Calculated properties

CuCl2 (P21/c) by optPBE-vdW → polycrystalline shear modulus in the Voigt-Reuss-Hill approximation 10.39 GPa, isotropic Young's modulus in the Voigt–Reuss–Hill (VRH) scheme 26.68 GPa, maximum local spin moment 0.495 μB, Hill-averaged Poisson ratio 0.284; vs lab value: CuCl2 (monoclinic layered, C2/m): ordered moment 0.5 μB (for Cu, 2 K, neutron powder diffraction)